Relaxed structures from a DFT study of Mn on Bi's site in Bi2Te3 (R-3m)

They can include metastable forms and reference structures, such as a clean host or a free molecule. Learned potentials proposed many of the starting structures, and made any amorphous part.

A periodic cell (Bi19MnTe30, charge +4), relaxed in r2SCAN+rVV10 with forces of up to 0.10 eV/Å left:
50
Lattice="-10.9873 3.8061 0 -2.1975 6.3435 -10.4599 -2.1975 -8.8809 -10.4599" pbc="T T T"
Te -4.415 -2.533 -20.896
Bi -8.752 -0.161 -18.978
Bi -13.181 0.003 -18.823
Te -6.588 -1.288 -17.138
Te -10.933 -1.221 -17.103
Te -13.2 2.55 -17.133
Te -8.772 -2.509 -14.27
Te -4.369 -2.463 -14.315
Te -6.552 1.323 -14.282
Te -8.782 5.119 -14.26
Te -13.171 -2.476 -14.25
Te -10.913 1.287 -14.221
Te -13.185 5.097 -14.247
Bi -13.246 0.049 -12.584
Bi -8.792 -0.013 -12.566
Bi -10.981 -3.8 -12.49
Bi -6.592 -3.804 -12.548
Bi -4.404 0.029 -12.467
Bi -6.578 3.786 -12.536
Bi -10.929 3.895 -12.544
Bi -13.18 7.589 -12.503
Te -8.777 -5.063 -10.474
Te -10.946 -1.221 -10.448
Te -4.407 2.529 -10.429
Te -8.763 2.594 -10.425
Te -11.026 6.326 -10.432
Te -6.608 6.322 -10.431
Te -4.37 -4.753 -10.244
Te -6.271 -1.458 -10.186
Te -2.542 -1.421 -10.097
Bi -2.223 -6.435 -8.502
Bi -8.865 -2.457 -8.491
Bi -10.956 1.364 -8.457
Mn -4.397 -2.637 -8.404
Bi -6.611 1.199 -8.381
Bi -2.241 1.231 -8.333
Bi -8.778 5.045 -8.3
Bi -4.396 5.004 -8.343
Te -6.238 -3.643 -7.14
Te -2.52 -3.598 -7.052
Te -4.435 -0.408 -6.885
Te -8.863 -0.034 -6.654
Te -6.588 3.727 -6.605
Te -11.023 3.789 -6.588
Te -2.211 3.787 -6.599
Te -2.199 -1.211 -3.841
Te -4.393 2.538 -3.831
Te -8.787 2.578 -3.771
Bi -2.219 1.272 -2.118
Bi -6.618 1.327 -2.002

A periodic cell (Bi19MnTe30, charge +4, atomic moments summing to 2.6 μB), relaxed in r2SCAN+rVV10:
50
Lattice="-10.9873 3.8061 0 -2.1975 6.3435 -10.4599 -2.1975 -8.8809 -10.4599" pbc="T T T"
Te -4.4 -2.542 -20.89
Bi -8.726 -0.047 -18.875
Bi -13.141 -0.001 -18.804
Te -6.567 -1.283 -17.096
Te -10.932 -1.243 -17.076
Te -13.173 2.534 -17.127
Te -13.181 -2.526 -14.265
Te -8.772 -2.518 -14.277
Te -4.36 -2.5 -14.325
Te -10.933 1.277 -14.261
Te -6.578 1.34 -14.257
Te -13.194 5.123 -14.267
Te -8.83 5.073 -14.204
Bi -6.569 -3.819 -12.591
Bi -13.185 -0.001 -12.601
Bi -8.816 0 -12.578
Bi -10.995 -3.807 -12.49
Bi -4.418 0.007 -12.547
Bi -11.006 3.885 -12.522
Bi -13.216 7.619 -12.485
Bi -6.622 3.793 -12.445
Te -8.764 -5.064 -10.465
Te -10.96 -1.259 -10.468
Te -4.416 2.512 -10.425
Te -8.799 2.572 -10.407
Te -11.014 6.314 -10.427
Te -6.595 6.37 -10.402
Te -4.37 -4.86 -10.334
Te -6.405 -1.367 -10.341
Te -2.392 -1.329 -10.295
Mn -4.384 -2.51 -8.715
Bi -2.203 -6.378 -8.465
Bi -8.755 -2.503 -8.405
Bi -6.617 1.22 -8.372
Bi -11.036 1.288 -8.416
Bi -2.205 1.238 -8.339
Bi -8.774 5.035 -8.323
Bi -4.372 5.037 -8.325
Te -2.516 -3.651 -6.97
Te -6.251 -3.586 -6.998
Te -4.444 -0.367 -6.858
Te -8.87 -0.023 -6.635
Te -6.589 3.744 -6.603
Te -11.014 3.766 -6.607
Te -2.173 3.766 -6.602
Te -2.225 -1.224 -3.769
Te -4.405 2.514 -3.833
Te -8.791 2.554 -3.772
Bi -2.228 1.265 -2.063
Bi -6.607 1.315 -1.998

A periodic cell (Bi19MnTe30, charge +2), relaxed in r2SCAN+rVV10 with forces of up to 0.13 eV/Å left:
50
Lattice="-10.9873 3.8061 0 -2.1975 6.3435 -10.4599 -2.1975 -8.8809 -10.4599" pbc="T T T"
Te -4.406 -2.517 -20.896
Bi -8.749 -0.082 -18.975
Bi -13.139 0.017 -18.853
Te -6.594 -1.308 -17.154
Te -10.954 -1.271 -17.123
Te -13.171 2.515 -17.138
Te -13.165 -2.508 -14.297
Te -8.767 -2.523 -14.289
Te -4.36 -2.49 -14.295
Te -6.55 1.262 -14.259
Te -13.189 5.071 -14.276
Te -10.882 1.262 -14.23
Te -8.779 5.094 -14.226
Bi -6.552 -3.833 -12.577
Bi -13.18 -0.056 -12.569
Bi -8.792 -0.027 -12.552
Bi -10.931 3.891 -12.584
Bi -13.242 7.585 -12.615
Bi -10.984 -3.786 -12.502
Bi -6.564 3.764 -12.536
Bi -4.403 -0.024 -12.433
Te -4.394 -5.205 -10.598
Te -8.786 -5.076 -10.489
Te -10.982 -1.278 -10.489
Te -8.762 2.539 -10.436
Te -4.405 2.509 -10.445
Te -11.032 6.316 -10.443
Te -6.596 6.329 -10.437
Te -6.212 -1.51 -10.13
Te -2.65 -1.539 -10.016
Bi -2.197 -6.413 -8.507
Bi -8.727 -2.491 -8.384
Bi -11.062 1.282 -8.397
Bi -6.662 1.277 -8.425
Bi -2.186 1.286 -8.373
Bi -8.813 5.056 -8.385
Bi -4.391 5.051 -8.377
Mn -4.445 -2.171 -8.281
Te -6.172 -3.612 -7.055
Te -2.668 -3.56 -7.072
Te -4.405 -0.221 -6.747
Te -6.621 3.741 -6.672
Te -2.184 3.767 -6.653
Te -8.832 -0.05 -6.62
Te -11.016 3.749 -6.635
Te -2.22 -1.326 -3.916
Te -4.402 2.529 -3.841
Te -8.792 2.559 -3.795
Bi -2.206 1.298 -2.06
Bi -6.615 1.341 -2.003

A periodic cell (Bi19MnTe30, charge +2, atomic moments summing to 2.6 μB), relaxed in r2SCAN+rVV10:
50
Lattice="-10.9873 3.8061 0 -2.1975 6.3435 -10.4599 -2.1975 -8.8809 -10.4599" pbc="T T T"
Te -4.407 -2.526 -20.9
Bi -8.737 -0.041 -18.889
Bi -13.157 0 -18.831
Te -10.946 -1.255 -17.104
Te -6.58 -1.297 -17.107
Te -13.178 2.525 -17.134
Te -13.18 -2.514 -14.25
Te -8.764 -2.513 -14.26
Te -4.359 -2.491 -14.296
Te -6.572 1.328 -14.258
Te -10.939 1.3 -14.228
Te -13.196 5.125 -14.241
Te -8.827 5.086 -14.209
Bi -6.569 -3.803 -12.559
Bi -13.182 -0.01 -12.568
Bi -8.813 0.013 -12.567
Bi -10.99 -3.804 -12.484
Bi -4.407 0.014 -12.511
Bi -6.614 3.798 -12.474
Bi -10.988 3.882 -12.512
Bi -13.199 7.625 -12.471
Te -8.768 -5.079 -10.471
Te -10.965 -1.257 -10.468
Te -4.415 2.524 -10.436
Te -8.805 2.563 -10.423
Te -11.011 6.324 -10.432
Te -6.597 6.353 -10.419
Te -4.376 -4.893 -10.345
Te -6.398 -1.386 -10.33
Te -2.395 -1.343 -10.293
Mn -4.386 -2.523 -8.684
Bi -2.196 -6.351 -8.441
Bi -8.758 -2.508 -8.411
Bi -6.619 1.239 -8.389
Bi -2.21 1.237 -8.368
Bi -11.035 1.292 -8.405
Bi -4.374 5.043 -8.347
Bi -8.779 5.052 -8.337
Te -6.278 -3.637 -6.993
Te -2.511 -3.659 -6.947
Te -4.439 -0.334 -6.867
Te -8.856 -0.038 -6.644
Te -6.593 3.736 -6.618
Te -11.016 3.764 -6.622
Te -2.185 3.764 -6.619
Te -2.205 -1.235 -3.782
Te -4.396 2.528 -3.827
Te -8.791 2.563 -3.77
Bi -2.218 1.253 -2.072
Bi -6.606 1.318 -2.003

A periodic cell (Bi19MnTe30, atomic moments summing to 3.9 μB), relaxed in r2SCAN+rVV10 with forces of up to 0.16 eV/Å left:
50
Lattice="-10.9873 3.8061 0 -2.1975 6.3435 -10.4599 -2.1975 -8.8809 -10.4599" pbc="T T T"
Bi -13.187 0.005 -18.841
Bi -8.787 0.024 -18.835
Te -10.998 -1.288 -17.108
Te -6.595 -1.293 -17.115
Te -13.209 2.529 -17.126
Te -8.764 -2.494 -14.27
Te -4.356 -2.484 -14.267
Te -6.565 1.335 -14.261
Te -13.163 -2.509 -14.244
Te -10.931 1.309 -14.237
Te -13.183 5.127 -14.229
Te -8.789 5.116 -14.239
Bi -8.798 0.041 -12.573
Bi -10.973 -3.796 -12.494
Bi -6.577 -3.794 -12.534
Bi -13.155 0 -12.512
Bi -4.389 0.025 -12.497
Bi -6.608 3.843 -12.485
Bi -13.187 7.633 -12.475
Bi -11.012 3.847 -12.437
Te -8.783 -5.072 -10.459
Te -10.962 -1.264 -10.479
Te -2.206 -8.862 -10.447
Te -4.402 -4.885 -10.36
Te -2.245 -1.27 -10.431
Te -8.772 2.544 -10.44
Te -4.408 2.534 -10.437
Te -10.982 6.35 -10.434
Te -6.588 6.349 -10.445
Te -6.371 -1.409 -10.294
Mn -4.465 -2.575 -8.626
Bi -2.213 -6.33 -8.448
Bi -8.751 -2.564 -8.382
Bi -6.608 1.208 -8.38
Bi -2.221 1.217 -8.406
Bi -11.032 1.281 -8.437
Bi -8.776 5.058 -8.375
Bi -4.4 5.05 -8.372
Te -2.526 -3.639 -6.976
Te -4.415 -0.361 -6.892
Te -6.467 -3.773 -6.806
Te -11.008 3.763 -6.65
Te -8.849 -0.048 -6.648
Te -6.599 3.736 -6.626
Te -2.216 3.749 -6.647
Te -2.18 -1.224 -3.785
Te -8.776 2.567 -3.781
Te -4.365 2.552 -3.819
Bi -2.193 1.268 -2.062
Bi -6.584 1.282 -2.038

A periodic cell (Bi19MnTe30, charge -2, atomic moments summing to 2.5 μB), relaxed in r2SCAN+rVV10 with forces of up to 0.11 eV/Å left:
50
Lattice="-10.9873 3.8061 0 -2.1975 6.3435 -10.4599 -2.1975 -8.8809 -10.4599" pbc="T T T"
Bi -13.174 -0.002 -18.859
Bi -8.741 0.019 -18.88
Te -10.959 -1.271 -17.154
Te -6.583 -1.303 -17.118
Te -13.201 2.524 -17.146
Te -13.107 -2.465 -14.261
Te -4.337 -2.494 -14.28
Te -8.748 -2.494 -14.245
Te -10.88 1.319 -14.247
Te -6.562 1.327 -14.239
Te -8.841 5.083 -14.202
Te -13.183 5.158 -14.209
Bi -8.795 0.034 -12.554
Bi -10.968 -3.776 -12.494
Bi -6.569 -3.827 -12.528
Bi -13.151 0.017 -12.538
Bi -4.38 0.018 -12.517
Bi -6.649 3.815 -12.454
Bi -13.205 7.675 -12.463
Bi -11.05 3.793 -12.431
Te -8.768 -5.084 -10.464
Te -10.968 -1.255 -10.469
Te -6.559 6.352 -10.476
Te -2.193 -8.849 -10.438
Te -4.364 -4.876 -10.388
Te -2.281 -1.271 -10.396
Te -8.795 2.542 -10.433
Te -4.41 2.525 -10.44
Te -11.01 6.339 -10.42
Te -6.404 -1.387 -10.337
Mn -4.501 -2.597 -8.627
Bi -2.185 -6.296 -8.393
Bi -8.755 -2.553 -8.403
Bi -2.221 1.219 -8.388
Bi -11.049 1.317 -8.42
Bi -4.371 5.04 -8.372
Bi -8.755 5.084 -8.399
Bi -6.601 1.204 -8.348
Te -2.572 -3.57 -6.958
Te -6.465 -3.784 -6.861
Te -4.427 -0.491 -6.904
Te -8.858 -0.045 -6.657
Te -10.994 3.786 -6.654
Te -6.604 3.741 -6.644
Te -2.213 3.721 -6.64
Te -4.371 2.534 -3.801
Te -8.776 2.576 -3.778
Te -2.19 -1.184 -3.747
Bi -2.203 1.277 -2.064
Bi -6.642 1.242 -2.019

A periodic cell (Bi19MnTe30, charge -2, atomic moments summing to 3.9 μB), relaxed in r2SCAN+rVV10:
50
Lattice="-10.9873 3.8061 0 -2.1975 6.3435 -10.4599 -2.1975 -8.8809 -10.4599" pbc="T T T"
Bi -13.174 -0.006 -18.862
Bi -8.742 0.049 -18.895
Te -10.966 -1.264 -17.133
Te -6.602 -1.298 -17.133
Te -13.186 2.519 -17.137
Te -13.17 -2.511 -14.261
Te -4.366 -2.494 -14.277
Te -6.578 1.33 -14.254
Te -8.763 -2.492 -14.249
Te -10.92 1.304 -14.229
Te -13.169 5.12 -14.235
Te -8.808 5.093 -14.224
Bi -10.986 -3.781 -12.511
Bi -6.576 -3.803 -12.512
Bi -13.157 0 -12.548
Bi -8.748 0.02 -12.5
Bi -4.39 0.019 -12.535
Bi -6.632 3.826 -12.474
Bi -13.211 7.65 -12.494
Bi -11.028 3.801 -12.442
Te -2.2 -8.877 -10.46
Te -8.788 -5.072 -10.471
Te -10.981 -1.258 -10.482
Te -6.589 6.339 -10.454
Te -4.376 -4.914 -10.41
Te -6.479 -1.331 -10.416
Te -2.286 -1.291 -10.403
Te -8.795 2.545 -10.439
Te -4.409 2.526 -10.447
Te -11.003 6.35 -10.434
Mn -4.424 -2.568 -8.53
Bi -2.188 -6.311 -8.396
Bi -8.738 -2.544 -8.429
Bi -6.593 1.201 -8.375
Bi -2.242 1.203 -8.388
Bi -11.06 1.254 -8.388
Bi -4.387 5.047 -8.394
Bi -8.783 5.077 -8.38
Te -6.452 -3.753 -6.863
Te -2.392 -3.726 -6.84
Te -4.41 -0.271 -6.826
Te -8.829 -0.05 -6.66
Te -11.008 3.77 -6.651
Te -2.213 3.759 -6.657
Te -6.604 3.751 -6.648
Te -2.209 -1.197 -3.772
Te -4.382 2.549 -3.797
Te -8.776 2.568 -3.786
Bi -6.615 1.256 -2.031
Bi -2.208 1.294 -2.021

A periodic cell (Bi19MnTe30, charge -4), relaxed in r2SCAN+rVV10 with forces of up to 0.16 eV/Å left:
50
Lattice="-10.9873 3.8061 0 -2.1975 6.3435 -10.4599 -2.1975 -8.8809 -10.4599" pbc="T T T"
Bi -13.179 -0.092 -18.921
Bi -8.744 0.077 -18.893
Te -11.004 -1.377 -17.181
Te -6.571 -1.277 -17.144
Te -13.204 2.462 -17.127
Te -10.603 1.277 -14.642
Te -8.699 -2.511 -14.274
Te -6.466 1.352 -14.277
Te -8.788 5.115 -14.266
Te -13.155 -2.433 -14.227
Te -4.323 -2.448 -14.159
Te -13.243 5.058 -14.191
Bi -8.748 0.059 -12.686
Bi -11.029 -3.715 -12.555
Bi -11.263 3.342 -12.576
Bi -6.685 3.892 -12.484
Bi -13.221 7.62 -12.481
Bi -6.523 -3.813 -12.439
Bi -4.442 0.033 -12.399
Bi -12.935 0.616 -12.34
Te -10.923 -1.213 -10.513
Te -8.844 2.493 -10.495
Te -11.022 6.253 -10.46
Te -6.583 6.335 -10.461
Te -8.788 -5.098 -10.436
Te -4.441 2.55 -10.406
Te -4.389 -4.906 -10.325
Te -6.385 -1.464 -10.172
Te -2.736 -1.485 -9.948
Bi -8.81 5.009 -8.455
Bi -2.167 -6.275 -8.407
Bi -8.794 -2.586 -8.396
Mn -4.506 -2.55 -8.398
Bi -11.105 1.27 -8.38
Bi -4.397 5.068 -8.377
Bi -6.661 1.164 -8.345
Bi -2.269 1.248 -8.328
Te -2.611 -3.635 -6.952
Te -6.304 -3.666 -6.949
Te -4.476 -0.455 -6.912
Te -8.898 -0.089 -6.611
Te -6.608 3.738 -6.64
Te -11.037 3.753 -6.638
Te -2.226 3.793 -6.615
Te -8.791 2.563 -3.778
Te -4.347 2.578 -3.77
Te -2.196 -1.202 -3.748
Bi -6.647 1.166 -2.061
Bi -2.129 1.408 -2.042
Te -10.968 3.804 -0.025

A periodic cell (Bi19MnTe30, charge -4, atomic moments summing to 3.9 μB), relaxed in r2SCAN+rVV10 with forces of up to 0.11 eV/Å left:
50
Lattice="-10.9873 3.8061 0 -2.1975 6.3435 -10.4599 -2.1975 -8.8809 -10.4599" pbc="T T T"
Bi -13.185 0.017 -18.874
Bi -8.707 0.067 -18.944
Te -6.616 -1.297 -17.151
Te -10.944 -1.194 -17.173
Te -13.195 2.526 -17.17
Te -8.774 -2.467 -14.257
Te -4.36 -2.48 -14.301
Te -13.139 -2.446 -14.306
Te -10.854 1.366 -14.267
Te -6.557 1.327 -14.248
Te -8.869 5.044 -14.15
Te -13.129 5.127 -14.218
Bi -13.147 0.035 -12.606
Bi -6.601 -3.824 -12.539
Bi -11 -3.742 -12.53
Bi -8.742 0.028 -12.474
Bi -4.386 0.001 -12.541
Bi -6.631 3.793 -12.453
Bi -13.195 7.655 -12.504
Bi -11.053 3.767 -12.393
Te -2.209 -8.867 -10.465
Te -8.807 -5.08 -10.479
Te -4.336 -4.887 -10.484
Te -6.527 -1.324 -10.493
Te -10.994 -1.236 -10.488
Te -4.39 2.518 -10.454
Te -6.561 6.344 -10.49
Te -8.79 2.542 -10.417
Te -11.058 6.318 -10.379
Te -2.372 -1.321 -10.33
Mn -4.325 -2.584 -8.47
Bi -8.736 -2.538 -8.464
Bi -2.206 -6.293 -8.422
Bi -6.568 1.14 -8.364
Bi -11.053 1.289 -8.369
Bi -4.388 5.024 -8.377
Bi -8.745 5.117 -8.377
Bi -2.246 1.195 -8.345
Te -6.425 -3.733 -6.932
Te -2.335 -3.782 -6.775
Te -4.487 -0.321 -6.739
Te -8.828 -0.059 -6.68
Te -6.606 3.742 -6.661
Te -2.267 3.694 -6.624
Te -10.988 3.788 -6.637
Te -2.183 -1.168 -3.767
Te -4.418 2.483 -3.778
Te -8.759 2.584 -3.787
Bi -6.667 1.228 -1.998
Bi -2.234 1.297 -2.014

A periodic cell (Bi19MnTe30, charge -3, atomic moments summing to 1.8 μB), relaxed in r2SCAN+rVV10:
50
Lattice="-10.9873 3.8061 0 -2.1975 6.3435 -10.4599 -2.1975 -8.8809 -10.4599" pbc="T T T"
Bi -13.179 0.015 -18.852
Bi -8.756 0.022 -18.877
Te -10.969 -1.275 -17.145
Te -6.563 -1.28 -17.142
Te -13.204 2.531 -17.136
Te -13.119 -2.456 -14.262
Te -4.346 -2.492 -14.277
Te -8.705 -2.44 -14.264
Te -10.879 1.328 -14.23
Te -6.51 1.345 -14.226
Te -8.839 5.07 -14.187
Te -13.16 5.158 -14.204
Bi -8.773 0.033 -12.557
Bi -10.966 -3.777 -12.512
Bi -6.569 -3.823 -12.527
Bi -13.147 0.023 -12.516
Bi -4.361 0.007 -12.507
Bi -13.195 7.662 -12.476
Bi -11.05 3.779 -12.395
Bi -6.665 3.808 -12.429
Te -8.773 -5.072 -10.47
Te -13.15 -5.031 -10.476
Te -10.934 -1.236 -10.498
Te -6.569 6.356 -10.464
Te -4.37 -4.895 -10.393
Te -2.277 -1.287 -10.375
Te -8.807 2.538 -10.396
Te -4.383 2.537 -10.441
Te -11.024 6.349 -10.41
Te -6.404 -1.378 -10.344
Mn -4.553 -2.651 -8.603
Bi -2.17 -6.292 -8.419
Bi -8.75 -2.554 -8.384
Bi -11.04 1.299 -8.368
Bi -8.769 5.084 -8.395
Bi -4.357 5.055 -8.4
Bi -6.574 1.206 -8.336
Bi -2.242 1.224 -8.345
Te -2.657 -3.599 -6.988
Te -6.467 -3.789 -6.852
Te -4.453 -0.571 -6.907
Te -6.586 3.762 -6.655
Te -8.822 -0.05 -6.645
Te -2.215 3.727 -6.635
Te -11.007 3.757 -6.629
Te -2.203 -1.204 -3.75
Te -4.372 2.54 -3.805
Te -8.752 2.61 -3.798
Bi -2.21 1.256 -2.074
Bi -6.653 1.241 -2.015

A periodic cell (Bi19MnTe30, charge -3, atomic moments summing to 4.6 μB), relaxed in r2SCAN+rVV10 with forces of up to 0.14 eV/Å left:
50
Lattice="-10.9873 3.8061 0 -2.1975 6.3435 -10.4599 -2.1975 -8.8809 -10.4599" pbc="T T T"
Bi -13.165 0.012 -18.873
Bi -8.721 0.056 -18.92
Te -6.606 -1.31 -17.145
Te -10.943 -1.235 -17.147
Te -13.184 2.528 -17.146
Te -13.165 -2.492 -14.276
Te -4.368 -2.509 -14.277
Te -8.764 -2.488 -14.249
Te -10.896 1.318 -14.238
Te -6.576 1.329 -14.248
Te -13.154 5.113 -14.226
Te -8.831 5.077 -14.193
Bi -13.152 0.007 -12.566
Bi -4.387 0.013 -12.553
Bi -11 -3.762 -12.523
Bi -6.592 -3.825 -12.521
Bi -8.74 0.025 -12.494
Bi -6.639 3.815 -12.464
Bi -13.213 7.663 -12.509
Bi -11.044 3.787 -12.418
Te -2.203 -8.872 -10.465
Te -8.798 -5.075 -10.474
Te -10.984 -1.251 -10.48
Te -4.403 2.517 -10.453
Te -6.576 6.336 -10.466
Te -4.348 -4.893 -10.426
Te -6.486 -1.321 -10.44
Te -2.326 -1.301 -10.372
Te -8.797 2.545 -10.425
Te -11.035 6.34 -10.409
Mn -4.394 -2.568 -8.528
Bi -2.194 -6.316 -8.403
Bi -8.733 -2.536 -8.448
Bi -6.592 1.177 -8.386
Bi -2.24 1.207 -8.359
Bi -11.071 1.262 -8.37
Bi -4.381 5.032 -8.399
Bi -8.767 5.09 -8.375
Te -6.42 -3.735 -6.907
Te -2.392 -3.73 -6.822
Te -4.428 -0.308 -6.804
Te -8.832 -0.053 -6.67
Te -6.598 3.739 -6.655
Te -10.991 3.793 -6.647
Te -2.217 3.751 -6.645
Te -2.204 -1.179 -3.769
Te -4.404 2.537 -3.786
Te -8.768 2.57 -3.783
Bi -6.647 1.233 -2.001
Bi -2.222 1.296 -2.003

A periodic cell (Bi19MnTe30, charge -1, atomic moments summing to 4.6 μB), relaxed in r2SCAN+rVV10:
50
Lattice="-10.9873 3.8061 0 -2.1975 6.3435 -10.4599 -2.1975 -8.8809 -10.4599" pbc="T T T"
Bi -13.188 -0.005 -18.853
Bi -8.767 0.03 -18.872
Te -10.99 -1.286 -17.125
Te -6.602 -1.291 -17.123
Te -13.186 2.518 -17.133
Te -13.164 -2.502 -14.257
Te -8.759 -2.489 -14.258
Te -4.362 -2.484 -14.274
Te -6.571 1.329 -14.267
Te -10.943 1.303 -14.227
Te -13.172 5.119 -14.244
Te -8.8 5.097 -14.244
Bi -10.975 -3.791 -12.508
Bi -6.569 -3.789 -12.514
Bi -13.154 0.009 -12.519
Bi -8.752 0.017 -12.503
Bi -4.395 0.022 -12.513
Bi -6.615 3.839 -12.495
Bi -13.199 7.638 -12.498
Bi -11.026 3.815 -12.446
Te -8.785 -5.073 -10.471
Te -10.98 -1.263 -10.482
Te -8.789 2.549 -10.452
Te -6.594 6.34 -10.456
Te -4.398 -4.922 -10.386
Te -6.48 -1.333 -10.409
Te -2.273 -1.286 -10.408
Te -4.403 2.536 -10.448
Te -10.989 6.352 -10.448
Mn -4.444 -2.584 -8.506
Bi -2.197 -6.309 -8.409
Bi -8.741 -2.554 -8.414
Bi -11.048 1.248 -8.405
Bi -6.589 1.206 -8.383
Bi -2.247 1.206 -8.392
Bi -8.792 5.055 -8.392
Bi -4.397 5.057 -8.39
Te -6.475 -3.772 -6.825
Te -2.366 -3.752 -6.832
Te -4.421 -0.24 -6.819
Te -8.826 -0.052 -6.655
Te -2.216 3.762 -6.655
Te -11.017 3.754 -6.648
Te -6.605 3.75 -6.643
Te -2.197 -1.201 -3.789
Te -8.773 2.571 -3.795
Te -4.37 2.562 -3.814
Bi -6.591 1.269 -2.05
Bi -2.194 1.311 -2.042
Te -0.005 0.002 -0.007

A periodic cell (Bi19MnTe30, charge +1, atomic moments summing to 3.2 μB), relaxed in r2SCAN+rVV10:
50
Lattice="-10.9873 3.8061 0 -2.1975 6.3435 -10.4599 -2.1975 -8.8809 -10.4599" pbc="T T T"
Te -4.408 -2.533 -20.907
Bi -8.761 -0.027 -18.898
Bi -13.178 -0.004 -18.835
Te -10.965 -1.274 -17.118
Te -6.602 -1.307 -17.119
Te -13.196 2.518 -17.148
Te -13.177 -2.512 -14.253
Te -8.764 -2.508 -14.269
Te -4.361 -2.496 -14.3
Te -6.569 1.321 -14.261
Te -10.93 1.3 -14.23
Te -13.181 5.125 -14.239
Te -8.821 5.082 -14.205
Bi -6.571 -3.802 -12.56
Bi -13.178 -0.007 -12.553
Bi -8.81 0.021 -12.564
Bi -10.983 -3.808 -12.498
Bi -4.397 0.007 -12.514
Bi -6.598 3.798 -12.477
Bi -10.981 3.869 -12.507
Bi -13.178 7.621 -12.479
Te -8.78 -5.087 -10.482
Te -10.975 -1.268 -10.48
Te -4.392 -4.922 -10.386
Te -8.799 2.536 -10.433
Te -4.404 2.516 -10.446
Te -10.998 6.32 -10.437
Te -6.593 6.337 -10.434
Te -6.401 -1.409 -10.345
Te -2.388 -1.359 -10.305
Mn -4.399 -2.558 -8.7
Bi -2.217 -6.354 -8.448
Bi -8.764 -2.535 -8.425
Bi -6.616 1.213 -8.402
Bi -2.205 1.225 -8.384
Bi -11.036 1.276 -8.416
Bi -8.783 5.048 -8.361
Bi -4.389 5.037 -8.36
Te -6.306 -3.678 -6.991
Te -2.514 -3.673 -6.955
Te -4.423 -0.358 -6.891
Te -8.852 -0.058 -6.66
Te -6.601 3.713 -6.635
Te -2.206 3.747 -6.634
Te -11.011 3.753 -6.631
Te -2.188 -1.25 -3.786
Te -4.381 2.521 -3.828
Te -8.769 2.557 -3.779
Bi -2.2 1.242 -2.074
Bi -6.588 1.297 -2.017

A periodic cell (Bi19MnTe30, charge +3, atomic moments summing to 2 μB), relaxed in r2SCAN+rVV10 with forces of up to 0.24 eV/Å left:
50
Lattice="-10.9873 3.8061 0 -2.1975 6.3435 -10.4599 -2.1975 -8.8809 -10.4599" pbc="T T T"
Te -4.414 -2.521 -20.879
Bi -8.753 -0.046 -18.888
Bi -13.174 -0.001 -18.811
Te -6.598 -1.293 -17.104
Te -10.959 -1.249 -17.091
Te -13.197 2.524 -17.124
Te -13.177 -2.513 -14.257
Te -8.769 -2.51 -14.267
Te -4.348 -2.497 -14.296
Te -13.193 5.129 -14.251
Te -10.929 1.274 -14.236
Te -6.58 1.336 -14.242
Te -8.833 5.07 -14.206
Bi -6.573 -3.811 -12.574
Bi -13.18 -0.001 -12.562
Bi -10.994 -3.801 -12.487
Bi -8.811 0.001 -12.541
Bi -4.423 0.009 -12.522
Bi -6.621 3.802 -12.456
Bi -10.995 3.877 -12.513
Bi -13.201 7.613 -12.499
Te -8.779 -5.072 -10.469
Te -10.962 -1.268 -10.453
Te -4.42 2.516 -10.427
Te -8.81 2.558 -10.405
Te -11.026 6.326 -10.436
Te -6.607 6.364 -10.416
Te -4.383 -4.881 -10.343
Te -6.423 -1.378 -10.335
Te -2.401 -1.34 -10.276
Mn -4.382 -2.528 -8.676
Bi -2.219 -6.397 -8.463
Bi -8.775 -2.51 -8.392
Bi -6.634 1.217 -8.379
Bi -11.047 1.279 -8.414
Bi -2.213 1.245 -8.349
Bi -8.79 5.041 -8.341
Bi -4.4 5.036 -8.336
Te -6.278 -3.63 -7.006
Te -2.55 -3.629 -6.965
Te -4.44 -0.353 -6.876
Te -8.866 -0.035 -6.632
Te -6.613 3.743 -6.615
Te -11.022 3.765 -6.618
Te -2.21 3.77 -6.611
Te -2.218 -1.224 -3.774
Te -4.404 2.52 -3.834
Te -8.786 2.568 -3.772
Bi -2.226 1.275 -2.066
Bi -6.604 1.312 -2.001

A periodic cell (Bi19MnTe30, charge +3, atomic moments summing to 3.2 μB), relaxed in r2SCAN+rVV10:
50
Lattice="-10.9873 3.8061 0 -2.1975 6.3435 -10.4599 -2.1975 -8.8809 -10.4599" pbc="T T T"
Te -4.403 -2.534 -20.901
Bi -8.714 -0.049 -18.878
Bi -13.141 -0.002 -18.823
Te -6.555 -1.291 -17.107
Te -10.926 -1.248 -17.093
Te -13.16 2.526 -17.13
Te -13.192 -2.521 -14.258
Te -8.773 -2.523 -14.267
Te -4.371 -2.496 -14.309
Te -6.578 1.328 -14.262
Te -13.207 5.12 -14.255
Te -10.947 1.294 -14.248
Te -8.838 5.084 -14.21
Bi -6.575 -3.81 -12.565
Bi -13.193 -0.01 -12.594
Bi -8.82 0.002 -12.591
Bi -11.003 -3.808 -12.486
Bi -4.415 0.009 -12.526
Bi -6.628 3.79 -12.463
Bi -11.004 3.882 -12.519
Bi -13.215 7.623 -12.464
Te -8.77 -5.076 -10.467
Te -10.958 -1.25 -10.471
Te -4.42 2.522 -10.433
Te -8.807 2.572 -10.417
Te -11.016 6.315 -10.433
Te -6.597 6.36 -10.411
Te -4.369 -4.87 -10.328
Te -6.403 -1.374 -10.333
Te -2.4 -1.342 -10.29
Mn -4.386 -2.515 -8.695
Bi -2.18 -6.344 -8.446
Bi -8.747 -2.5 -8.415
Bi -6.614 1.234 -8.384
Bi -2.205 1.237 -8.354
Bi -11.026 1.294 -8.4
Bi -8.765 5.041 -8.319
Bi -4.36 5.04 -8.341
Te -2.5 -3.657 -6.953
Te -6.262 -3.613 -6.995
Te -4.439 -0.34 -6.861
Te -8.855 -0.034 -6.639
Te -6.577 3.738 -6.61
Te -11.011 3.764 -6.615
Te -2.172 3.763 -6.613
Te -2.224 -1.236 -3.777
Te -4.417 2.53 -3.827
Te -8.8 2.557 -3.77
Bi -2.235 1.249 -2.078
Bi -6.619 1.318 -1.995
